Calculated properties

Within vdW-DF-C09, InAl3Y2N6 (space group C2/m) (remark: doubtful: it includes the strain energy of another functional's geometry) is found to have an E_f of -1.40 eV atom⁻¹. Within MACE-MPA-0 (machine-learned potential), Hf4SnSrBa2O12 (space group I4/mmm) is found to have an E_f of -3.29 eV atom⁻¹. AlGaO3 (space group R3) was studied in LDA, where its E_f equals -2.68 eV atom⁻¹. Within LDA, an atomically thin sheet of V2NiO6 (space group C2/m) (thickness 1 layer) (remark: doubtful: it includes the strain energy of another functional's geometry) is found to have an E_f of -2.12 eV atom⁻¹. L12 Ag3Au (space group Pm-3m) was studied in LDA (remark: doubtful: it includes the strain energy of another functional's geometry), where its E_f equals 0.01 eV atom⁻¹. wurtzite CdTe (space group P63mc) was studied in GGA-PBE, where its E_f equals -0.46 eV atom⁻¹. Measurements on CdTe (F-43m) find a formation enthalpy of -24.3 kcal/mol (298 K). Pb2Si4C5Ge (space group Cm) was studied in LDA (remark: doubtful: a reported test of magnetic order or of stability may not show what is said of it), where its E_f equals 0.57 eV atom⁻¹. Within PET-MAD-S 1.6 (machine-learned potential), a sheet of Ga2SeS (space group P-3m1) (1 layer) (remark: doubtful: it includes the strain energy of another functional's geometry) is found to have an E_f of -0.72 eV atom⁻¹. GaAl3B2As5P (space group Cm) was studied in r²SCAN+rVV10 (remark: doubtful: it includes the strain energy of another functional's geometry), where its E_f equals -0.25 eV atom⁻¹. Cd4Te3S (space group P-43m) was studied in GGA-PBEsol, where its E_f equals -0.42 eV atom⁻¹. Within r²SCAN+D3(BJ), 2H-TaS2 is found to have an E_f of -1.28 eV atom⁻¹. In the lab, TaS2 (P63/mmc) shows a formation enthalpy of -354 kJ/mol (powder, Kubaschewski's thermochemical tables). An atomically thin sheet of Ga3In3S2Se4 (space group Cm) (thickness 1 layer) was studied in PBE+D3 (remark: doubtful: it includes the strain energy of another functional's geometry), where its E_f equals -0.54 eV atom⁻¹. Within LDA, WPdGe (space group P-62m) is found to have an E_f of 0.03 eV atom⁻¹. ZrHfO4 (space group I41/a) was studied in GGA-PBE (remark: doubtful: it includes the strain energy of another functional's geometry), where its E_f equals -3.40 eV atom⁻¹. Within PET-OMat-S (machine-learned potential), CrB (space group Cmcm) is found to have an E_f of -0.53 eV atom⁻¹. Measurements on CrB (Cmcm) find a formation enthalpy of -75.3 kJ/mol, or -0.39 eV/atom (298.15 K). Within LDA, defect chalcopyrite Ga2CdSe4 is found to have an E_f of -0.58 eV atom⁻¹.